DFT results

crystal & symmetry & case & functional & mean atomic volume [Å^3/atom] & observed \\
\hline
rhombohedral Cd$_{5}$Hg$_{2}$Te$_{7}$ & R3m & - & Stillinger-Weber (force field) & 33.9 & - \\
rhombohedral AlGa$_{3}$N$_{2}$As$_{2}$ & R3m & - & r²SCAN & 16.7 & - \\
MnOs6Ga & P-6m2 & - & HSE & 13.4 & - \\
rhombohedral As$_{4}$Te$_{2}$S & R-3m & - & rVV10 & 25.8 & - \\
monoclinic Tl$_{2}$SiS$_{3}$ & C2/m & - & PET-MAD-S 1.6 (machine-learned potential) & 27.2 & - \\
cubic Pb$_{2}$ZnWO$_{6}$ (lead zinc tungstate) & Fm-3m & - & r²SCAN & 12.8 & - \\
hexagonal Fe$_{3}$Sn & P6$_{3}$/mmc & uniaxial strain ε = +1% along [1-100] & GGA-PBEsol & 13.2 & unstrained Fe3Sn (P63/mmc): volume = 13.98 Å³/atom (diffraction) \\
tetragonal YScZnIn & P4/nmm & - & GGA-PBEsol & 21.8 & - \\
ThCuPO & P4/nmm & -2% biaxial strain in the (110) plane & GGA-PBEsol & 14.9 & - \\
trigonal WV$_{4}$C$_{5}$ & P3m1 & - & r²SCAN & 10.5 & - \\
Nb3Ru & Cmcm & +2% biaxial strain in the (001) plane & GGA-PBEsol & 16.6 & - \\
Ag3In2Sn3 & R-3m & - & MACE-MPA-0 (machine-learned potential) & 23.8 & - \\